Simulation summary

1. Ni2AgSn(110) slab (No. 225), t_film = 6.5 Å: BLYP calculated energy band gap 0.00 eV
2. 2H-aluminum monophosphide(10-10) slab, t_film = 10.0 Å: HSE06@PBE calculated energy band gap 2.58 eV [observed: bulk AlP (F-43m): band gap 2.45 eV (300 K)]
3. TaW(010) slab (No. 65), t_film = 4.6 Å: DFT (PBE) calculated energy band gap 0.00 eV
4. Y2SSe2 (P-6m2): GLLB-SC calculated energy band gap 2.37 eV
5. In4N3As (Cm): LAK calculated energy band gap 0.00 eV
6. HfZrN2 (P4/mmm), (110) surface, 11.3 Å film: DFT (PBE) calculated energy band gap 0.00 eV
7. Ni5Pd3Ag2Cu2In4 (No. 8): DFT (r2SCAN) calculated energy band gap 0.00 eV
8. WMoS2Se2 (Pm): rev-vdW-DF2 calculated energy band gap 0.84 eV [observed: WMoS2Se2 (alloy, P63/mmc): optical gap 1.74 eV (nanostructure, UV-Vis absorbance)]
9. Ti4CS(100) slab (No. 119), t_film = 4.5 Å: RPBE calculated energy band gap 0.00 eV
10. ZrTiO4 (I-4m2), (100) surface, 5.9 Å film: hybrid DFT (HSE06) calculated energy band gap 4.10 eV [observed: bulk ZrTiO4 (alloy, Pbcn): band gap 3.65 eV (diffuse reflectance at room temperature)]
11. BN (boron nitride) (No. 187), free-standing 2D crystal, 4-layer stack: hybrid DFT (HSE06) calculated energy band gap 5.67 eV [observed: BN (P-6m2): optical gap 5.83 eV (film, 1 layer, UV-vis absorption)]
12. NbAs (niobium monoarsenide) (No. 109), (110) facet, t_film = 3.6 Å: HSE03 calculated energy band gap 0.00 eV [observed: bulk NbAs (I41md): band gap 0 eV (a metal, no gap)]
13. InBi (indium monobismuthide), (100) surface slab, ~12 Å thick, outermost Bi replaced by As: DFT-LDA calculated energy band gap 0.00 eV
14. H-lanthanum orthoborate(010) slab, t_film = 7.7 Å: PBE+D4 calculated energy band gap 3.65 eV
15. ScIn3O6 (No. 7): DFT (PBE) calculated energy band gap 1.73 eV
16. Be3ZnO4 (No. 38): PBE+D3 calculated energy band gap 3.65 eV